Computed values

r2SCAN+rVV10 predicts that open-framework Si (Si24) (space group Cmcm) (+3% biaxial strain in the (100) plane) has an atomic volume of 22.7 Å³/atom. Experimentally, unstrained Si (Fd-3m) has a volume of 20.02 Å³/atom (298 K, diffraction).